PBEsol predicts that Cs₃Cl₂Br [Immm] ([100] axis strained uniaxially by -2.4%) has an a-axis lattice constant of 4.823 Å, a lattice constant b of 7.021 Å, a lattice parameter c of 15.10 Å, a crystal density of 3.569 g/cm^3, a mean NN distance of 3.446 Å and a min. Br–1NN distance of 3.511 Å.

PBE+D3(BJ) gives ScGaBAs₃ [P6₃mc] (at the lattice parameters of GaAlBAs₃) a mean NN distance of 2.456 Å and an average distance from the Sc site to the atoms in its nearest-neighbour shell of 2.642 Å.

PBEsol gives the titanium vanadium oxide TiVO₄ [I-4m2] an E_f of -2.77 eV per atom.

PBE+D3(BJ) gives ordered As₂S₁.₅Te₁.₅ [R3m] a crystal density of 5.577 g/cm^3, a mean NN distance of 2.690 Å, an a-axis lattice constant of 3.820 Å, a lattice parameter c of 55.06 Å and a ⟨d_NN⟩ (As site, 6-fold coordination) of 2.709 Å.

SevenNet-0 (machine-learned potential) predicts that the Sc-Mn-Al compound ScMn₄Al₈ [I4/mmm] has an E_f of -0.36 eV per atom.

LDA predicts that PtGeSb₂Te₅ [P3m1] has a density of states within about 0.2 eV of the Fermi energy of 0.626 states/eV per atom.

GFN1-xTB (tight binding) predicts that ordered Sn₀.₁₂₅Si₀.₈₇₅C [P3m1] ((0001)-plane biaxial strain: +2.4%) has a volume of 12.0 Å3/atom.

PBE predicts that ordered Mg₀.₇₅Zn₀.₂₅O [P-43m] has an a-axis lattice constant of 4.609 Å, a crystal density of 3.432 g/cm^3, a mean NN distance of 1.992 Å, a min. O–1NN distance of 1.988 Å and a distance from O to its farthest first-shell neighbor of 2.018 Å.

GLLB-SC predicts that BN (boron nitride) [P-6m2] ((0001)-plane biaxial strain: +3%) has a calculated smallest direct gap of 7.285 eV. In experiments on BN (hexagonal layered, P63/mmc), the smallest direct gap is 6.36 eV (film, 300 K, photocurrent excitation spectroscopy).

r2SCAN predicts that TlGaS₂ (thallium gallium disulfide) [I4/mcm] (at the lattice parameters of TlGaSe₂) has a mean NN distance of 2.560 Å and a ⟨d_NN⟩ (S site, 2-fold coordination) of 2.337 Å.

PBEsol predicts that α-titanium (remark: without LO-TO splitting) has a top zone-centre optical mode of 197 cm^-1.

PBE+D3 gives Ag5As [R32] (-1.6% biaxial strain in the (0001) plane) an electronic density of states at the Fermi level N(E_F) of 0.332 states/eV per atom.